First-principles data

Q: What does r2SCAN give for AgO2 (space group Pa-3)?
A: The E_form is 0.3 eV atom⁻¹.

Q: What does HSE06 give for Pb3 Sn1 Te4 (space group Pm-3m)?
A: The calculated Eg^dir is 0.36 eV.

Q: What does r2SCAN give for the (1 0 0) Al6 Co8 Lu1 Y9 surface (space group Pm)?
A: The surface energy is 1.3 J/m2.

Q: What does HSE06 give for Al1 Fe2 Os2 Sb1 Ti2 (space group P-4m2)?
A: The calculated Eg^dir is 1.44 eV and the calculated band-gap energy (incl. SOC) is 1.39 eV.

Q: What does HSE06 give for ordered Mg0.75Zn0.25O (space group Cmmm)?
A: The HSE06 conduction-band complexity factor is 1, the effective mass m* of electrons along the axis of smallest mass from the HSE06 hybrid functional is 0.33 m_e, the HSE06 electron effective mass along the heaviest direction is 0.34 m_e, the assured electron complexity factor (HSE06) is 1, the assured electron density-of-states effective mass (HSE06) is 0.33 m_e and the minimum direct CB1–CB2 splitting near the CBM (HSE06, up to 5 eV) is 3.55 eV.

Q: What does r2SCAN give for Al23 S23 Te13 V1 (space group P1)?
A: The bulk modulus K is 30 GPa.

Task: estimate the r2SCAN result for the (1 1 0) ordered RhIn0.5Al0.5 surface (space group Fm-3m).
Answer: adsorption energy of intact H2 (r²SCAN) -0.60 eV

Q: What does r2SCAN give for Ce4 Ni1 Sb4 (space group P-43m) (remark: the magnetic order is undecided)?
A: The magnetic moment per atom is 0.4 μB per atom.

Task: estimate the r2SCAN result for Ca3Ir4Ge13 (space group Pm-3n).
Answer: magnetic moment per atom 0.0 μB per atom

Q: What does r2SCAN give for sodium sulfite (space group P-3)?
A: The atomic volume is 13 A^3/atom.
Measurements on it find a volume of 13.10 Å³/atom (diffraction).

Task: estimate the r2SCAN result for Ca2BN2H (space group Pnma).
Answer: G 27 GPa and Young's modulus of elasticity 71 GPa

Q: What does r2SCAN give for Ga1 La2 Pd1 (space group Pmmn)?
A: The mass per unit volume is 7.04 g/cc, the energy relative to the most stable decomposition products is 10 meV per atom, the cohesive energy is 4.46 eV atom⁻¹ and the DOS(EF) is 0.71 per eV per atom.

Q: What does r2SCAN give for Ba6 In2 O10 (space group I4/m)?
A: The electron effective mass for density of states calculations is 0.55 m_e, the hole DOS mass is 14.83 m_e, the smallest vertical gap to the next band up among states near the conduction band edge is 1.15 eV, the electron effective mass in the lightest direction is 0.50 m_e, the electron effective mass in the heaviest direction is 0.74 m_e and the absolute CBM offset between spin channels is 0.00 eV.

Q: What does an optimally tuned hybrid with spin-orbit coupling give for Cu1 K2 Se4 V1 (space group Fddd)?
A: The calculated bandgap is 2.3 eV.

Task: estimate the r2SCAN result for the (3 0 -2) O13 Sn5 Zn1 Zr1 surface (space group C2/m).
Answer: surface energy 1.1 J/m2

Q: What does r2SCAN+rVV10 give for Mo3 Ni2 O8 (space group P6_3mc)?
A: The atomic volume is 11 A^3/atom.

Q: What does r2SCANh give for Ir1 Nb7 O40 Re1 Ta7 (space group P1)?
A: The calculated band-gap energy (incl. SOC) is 1.81 eV, the mass per unit volume is 4.92 g/cc and the energy relative to the most stable decomposition products is 92 meV per atom.

Task: estimate the r2SCAN result for the (113) surface of AgAu2Sc2InO6 (space group C2/m).
Answer: surface energy 0.8 J/m2

Task: estimate the r2SCAN result for spodumene (LiAlSi2O6).
Answer: G 85 GPa and Young's modulus of elasticity 215 GPa
Measurements on LiAlSi2O6 (C2/c) find a shear modulus of 72 GPa (spodumene, single crystal, 298 K, isotropic average). Measurements on LiAlSi2O6 (keatite type, P41212) find a Young's modulus of 118 GPa (ceramic).

Task: estimate the HSE06 with spin-orbit coupling result for As4 Be2 Ge1 Si5 (space group Cm).
Answer: calculated bandgap 1.2 eV

Task: estimate the PBEsol result for the (110) surface of MoBe2 (space group Fd-3m).
Answer: surface energy 3.4 J/m2

Q: What does r2SCAN+rVV10 give for Na4HgTe2 (space group P4/mmm)?
A: The magnetic moment per atom is 0.0 μB per atom.

Q: What does r2SCAN give for a V_N⁰ center in Mo1 N3 Nd1 (space group R3c) (under nitrogen-rich conditions)?
A: The energy of formation is 1.2 eV.

Q: What does r2SCAN give for B1 C8 Li1 (space group C2/m)?
A: The Wulff-averaged surface energy is 0.46 J/m2, the Wulff area ratio A_{hkl}/A_total for the dominant form is 87 %, the particle flatness (Wulff model) is 12.64, the crystal elongation from the Wulff construction is 1.02 and the ECS sphericity is 0.38.